First-principles data

Within MACE-MPA-0 (machine-learned potential), rhombohedral BaTiO3 in R3m (-0.8% biaxial strain in the (11-20) plane) is found to have an average volume per atom of 13.3 A^3/atom. Experimentally, unstrained BaTiO3 (R3m) has a volume of 12.83 Å³/atom (diffraction).